DFT results

## cubic antiperovskite Ca3GeO [Pm-3m]
B1WC results
calculated Eg^dir: 0.635 eV
observed: Ca3GeO (Imma): optical gap 0.8 eV (from a Tauc plot for a direct gap, at room temperature, by diffuse reflectance, on a pressed powder)

## cubic CaSnS3 [Pm-3m], at 12 GPa
vdW-DF-cx results
bulk modulus B0: 109 GPa